First-principles data

PBE0 predicts that RbO$_2$Cl in Cmcm ([001]–[100] shear strain: +1.8%) has a calculated band-gap energy of 4.97 eV.

HSE gives AgCu$_8$ intermetallic in I4/mmm (+0.8% (001) biaxial strain) a calculated band-gap energy of 0.00 eV.

HSE predicts that Au$_2$MnGeS$_4$ in I$\bar{4}$ has a calculated band-gap energy of 1.29 eV.

HSE gives SrCuPdGa2 in I-4m2 a calculated band-gap energy of 0.00 eV.

DD-r2SCANH predicts that Pb4HgSe3Te2 in R3m (remark: doubtful: the cells may differ in a second way, such as a distortion that only some of them made, so their differences needn't come from the stated change) has a calculated band-gap energy of 0.93 eV.

TASK gives NaInS2 in R3m a calculated band-gap energy of 3.04 eV. In experiments on NaInS2 (R-3m), the band gap is 2.3 eV.

HSE gives Zn$_3$Ag intermetallic in Cmmm a calculated band-gap energy of 0.00 eV. In the lab, Ag0.25Zn0.75 (alloy, P63/mmc) shows a band gap of 0 eV (a metal, no gap).

HISS gives ZrNiCuZn intermetallic in F$\bar{4}$3m (keeping the TiNiCuZn lattice) a calculated band-gap energy of 0.00 eV.

DFT-LDA gives ScGa$_2$AlN$_4$ (scandium gallium aluminum nitride) in P$\bar{4}$m2 (-1% (110) biaxial strain) a calculated band-gap energy of 2.30 eV.

r²SCAN predicts that KLi$_2$P (potassium lithium phosphide) in R$\bar{3}$m has a calculated band-gap energy of 1.06 eV.

WC gives sphalerite ZnTe (under 4 GPa) a calculated band-gap energy of 1.58 eV. As measured, ZnTe (F-43m) at ambient pressure has a band gap of 2.26 eV.

r²SCAN predicts that HfInTe$_2$ (hafnium indium telluride) in R$\bar{3}$m (keeping the HfInSe$_2$ lattice) has a calculated band-gap energy of 0.00 eV.

HSE predicts that Ti$_2$MoGeSi$_5$ in C2 has a calculated band-gap energy of 0.00 eV.

HSE predicts that Zn2STe in P3m1 (+1.5% uniaxial strain along [0001]) has a calculated band-gap energy of 1.16 eV. Measurements on unstrained ZnS0.5Te0.5 (alloy) find a band gap of 2.36 eV.

DD-RSH-CAM gives Cs2ZnI3Cl in Immm a calculated band-gap energy of 3.91 eV.

mTASK gives Ag$_2$InGaO$_4$ (silver indium gallium oxide) in P$\bar{3}$m1 a calculated band-gap energy of 1.33 eV.

HISS predicts that wurtzite ZnO (uniaxial strain ∥ [1$\bar{1}$00]: +0.5%) has a calculated band-gap energy of 3.47 eV. As measured, unstrained ZnO (wurtzite, P63mc) has a band gap of 3.44 eV (direct, low temperature).

HSE gives Al$_2$B$_4$N$_3$P$_3$ in C222 (uniaxial strain ∥ [100]: +3%) a calculated band-gap energy of 1.07 eV.

r2SCAN+D3(BJ) predicts that CuAgS (copper silver sulfide) in C2/m has a calculated band-gap energy of 0.00 eV. As measured, CuAgS (room-temperature orthorhombic (beta), Cmc21) has a band gap of 0.9 eV (optical diffuse reflectance).

HSE gives In$_2$PTe in P4/mmm a calculated band-gap energy of 0.00 eV.

HSE predicts that KPdS$_6$Br in P312 has a calculated band-gap energy of 0.00 eV.

GGA-PBEsol gives HfS (hafnium sulfide) in I4$_1$md (-2% (001) biaxial strain) a calculated band-gap energy of 0.00 eV.

GGA-PBEsol gives ZrRuNiMg intermetallic in F$\bar{4}$3m a calculated band-gap energy of 0.00 eV.

r2SCAN+D4 gives Si$_2$CN$_4$ in Aea2 a calculated band-gap energy of 4.95 eV.